Calculated properties

## B2 MnRh
MACE-MPA-0 (machine-learned potential) results
remark: without LO-TO splitting
top optical phonon: 197 cm⁻¹

## Sr2OIBr (space group Ima2, no. 46), (100) plane strained biaxially by +0.75%
DFT (PBEsol) results
remark: without LO-TO splitting
top optical phonon: 464 cm⁻¹

## Mg3STe2 (space group Imm2)
PET-MAD-S 1.6 (machine-learned potential) results
remark: without LO-TO splitting
top optical phonon: 331 cm⁻¹

## ordered GaSb0.75P0.25 (space group P-43m, no. 215)
DFT (PBEsol) results
remark: without LO-TO splitting
top optical phonon: 307 cm⁻¹

## ordered Hg0.5Zn0.5Te (space group I-42d, no. 122), under 4.5 GPa pressure
GAM results
remark: without LO-TO splitting
top optical phonon: 183 cm⁻¹

## SnSiC (space group Cm, no. 8)
DFT (PBEsol) results
remark: without LO-TO splitting
top optical phonon: 995 cm⁻¹

## δ-WN (space group P-6m2, no. 187), [1-100]–[11-20] shear strain: +3.6%
PET-OMat-S (machine-learned potential) results
remark: without LO-TO splitting
top optical phonon: 385 cm⁻¹

## ordered Si0.5Ge0.5 (space group P3m1, no. 156), under 3 GPa pressure
hybrid DFT (HSE06) results
remark: without LO-TO splitting
top optical phonon: 435 cm⁻¹
measured: Si0.5Ge0.5 (diamond-type random alloy, Fd-3m): highest zone-centre phonon 490 cm⁻¹ (film, 300 K, Raman scattering)

## CuGeSbTe (space group R3m, no. 160)
hybrid DFT (HSE06) results
remark: without LO-TO splitting
top optical phonon: 253 cm⁻¹

## TaO (space group R-3m), at 4 GPa
hybrid DFT (HSE06) results
remark: without LO-TO splitting
top optical phonon: 388 cm⁻¹

## ordered CaHgSi0.5Ge0.5 (space group P-6m2, no. 187)
PET-OMAD-S (machine-learned potential) results
remark: without LO-TO splitting
top optical phonon: 270 cm⁻¹

## CaAg2GaGe (space group I4mm)
MACE-MPA-0 (machine-learned potential) results
remark: without LO-TO splitting
top optical phonon: 196 cm⁻¹

## intermetallic PdAu4Sn (space group C2/m, no. 12), (010) plane strained biaxially by +2.25%
SevenNet-l3i5 (machine-learned potential) results
remark: without LO-TO splitting
top optical phonon: 116 cm⁻¹

## α-BeO, uniaxial [1-100] strain of +2%
SG4 results
remark: without LO-TO splitting
top optical phonon: 860 cm⁻¹
measured: unstrained BeO (bromellite, P63mc): highest zone-centre phonon 1097 cm⁻¹ (Raman)

## intermetallic Hf2ZrGa3 (space group Cmmm, no. 65), (001) plane strained biaxially by +1.5%
MACE-MPA-0 (machine-learned potential) results
remark: without LO-TO splitting
top optical phonon: 176 cm⁻¹

## intermetallic TaPd2 (space group Immm, no. 71), (001) plane strained biaxially by +1.2%
DFT (PBEsol) results
remark: without LO-TO splitting
top optical phonon: 209 cm⁻¹